First-principles data

We ran PBEsol on Zr2Pt2GaAl [P-6m2] (+2.25% shear strain between [1-100] and [0001]) and found that its density of states within about 0.2 eV of the Fermi level is 0.539 states/eV per atom, its energy relative to the unstrained cell is 0.978 meV/atom and its shear stress is 0.907 GPa.
We ran PET-OMat-S (machine-learned potential) on FeRh2Te4 [P-1] and found that its formation energy is -0.26 eV per atom.
We ran PET-OMAD-S (machine-learned potential) on In3Ga3P2As4 [P3m1] and found that its volume is 24.6 Å³ per atom.
We ran PBEsol on Nb6CoRh [Pm-3] and found that its reflectance at 589 nm is 67.28 %, its refractive index at 589 nm is 3.476, its extinction coefficient at 589 nm is 4.740, its refractive index at 193 nm is 1.294 and its extinction coefficient at 193 nm is 2.793.
We ran r²SCAN on HgNi2O4 [Fd-3m] and found that its calculated gap between filled and empty bands at the mesh's k-points, which can be wider than the band gap (0 if under 0.1 eV) is 0.00 eV.
When BaMgPF [P4/nmm] is calculated with rev-vdW-DF2, the shear modulus (Hill average) is 30.51 GPa, the Young's modulus (Hill average) is 76.16 GPa, the elastic constant C11 is 106.8 GPa, the elastic constant C12 is 18.90 GPa and the elastic constant C13 is 34.65 GPa.
When HfTiZr2O2 [P1] (at 3 GPa) is calculated with PBEsol, the volume is 14.4 Å³ per atom.
When Na2AuCuSe2 [C2/m] is calculated with PET-OMAD-S+D3(BJ) (machine-learned potential), the volume is 22.6 Å³ per atom.
When VRh [P4/mmm] is calculated with PET-OMat-S (machine-learned potential), the volume is 13.7 Å³ per atom. In experiments on VRh (P4/mmm), the volume is 13.58 Å³/atom (diffraction).
We ran PBEsol on SrSnN2O8 [C2/m] and found that its calculated smallest direct gap is 2.635 eV.
When MgAg3 [Pmmn] is calculated with EAM (force field) (remark: without LO-TO splitting), the highest zone-center phonon is 269 cm⁻¹.
When o-HfO2 [Pca2_1] is calculated with PBEsol, the elastic Debye temperature is 498.8 K. Experimentally, HfO2 (P21/c) has a Debye temperature of 484 K (polycrystal, from elastic constants, from sonic-resonance elastic moduli).